Simulation summary

Crystal & Space group & System & expt. & Theory & Calculated band gap [eV] \\
\hline
orthorhombic Re$_3$B (rhenium boride) & Cmcm, no. 63 & uniaxial [100] strain of -1.5%, laterally clamped & unstrained Re3B (Cmcm): band gap 0 eV (a metal, no gap) & PBEsol & 0.00 \\
tetragonal TiGeO$_4$ & P-42$_1$m, no. 113 & using the SnGeO$_4$ cell parameters & - & AM05 & 1.09 \\
27R-SiC & - & - & SiC (phase not stated): band gap 2.86 eV (single crystal, 300 K, optical absorption) & HSE06+D4 & 2.92 \\
monoclinic AgAl$_3$ intermetallic & C2/m, no. 12 & initialized in the P-1 phase & - & PBE+D3(BJ) & 0.00 \\
tetragonal Hf$_5$TiN$_6$ (hafnium titanium nitride) & P4/mmm, no. 123 & uniaxial [100] strain of -2% & - & AM05 & 0.00 \\
willemite-II Si3N4 & I-43d & - & Si3N4 (amorphous): band gap 5.0 eV (298 K) & SCAN & 4.63 \\
orthorhombic TiV$_2$NbS$_8$ (titanium vanadium niobium sulfide) & Cmm2, no. 35 & - & - & PBE & 0.00 \\
ScBi2MnO6 & R3 & - & - & r²SCAN & 0.00 \\
CdZn4Se5 & I-4m2 & - & Cd0.2Zn0.8Se (alloy, zincblende, F-43m): band gap 2.37 eV (film, 300 K, spectroscopic ellipsometry) & PBE+D3(BJ) & 0.90 \\
cubic AgTe (silver telluride) & Fm-3m, no. 225 & - & AgTe (orthorhombic, Pnma): band gap 0.73 eV & PBE & 0.00 \\
orthorhombic HfO$_2$ (hafnium oxide) & Pca2$_1$, no. 29 & under biaxial strain of -2.4% in the (001) plane & unstrained HfO2 (amorphous): band gap 5.7 eV (electron energy loss spectroscopy) & HSE06@PBE & 6.18 \\
tetragonal LiNaB$_2$O$_4$ & I-4, no. 82 & uniaxial [110] strain of -3.6%, laterally clamped & - & SCAN & 7.76 \\
rhombohedral Pb$_2$ZrHfO$_6$ (lead zirconium hafnium oxide) & R3m, no. 160 & uniaxial [0001] strain of +0.8% & - & LDA & 2.86 \\
rocksalt ZrN & - & uniaxial [001] strain of +2.25% & unstrained ZrN (NaCl type, Fm-3m): band gap 0 eV (a metal, no gap) & rev-vdW-DF2 & 0.00 \\
SrBaTi2O6 & Fm-3m & - & Ba0.5Sr0.5TiO3 (alloy, Pm-3m): optical gap 3.05 eV (film, spin-coated at 5500 rpm on Si, annealed at 850 C, Tauc plot from reflectance) & PBEsol & 1.75 \\
tetragonal ordered Hf$_{0.5}$Zr$_{0.5}$Si & P4/mmm, no. 123 & - & - & LDA & 0.00 \\